{"formula": "ordered Mg₀.₅Zn₀.₅O", "sg": "P4/mmm", "case": "-2.25% biaxial strain in the (100) plane, other dimensions held", "xc": "HSE06@PBE", "calculated minimum vertical band gap [eV]": 4.553, "measured": "Mg0.5Zn0.5O (alloy, P63mc): band gap = 4.5 eV (film)"}
{"formula": "wurtzite BP", "xc": "HSE06@PBE", "calculated minimum vertical band gap [eV]": 3.604, "measured": "BP (F-43m): smallest direct gap = 4.25 eV (film, photo- and electroreflectance)"}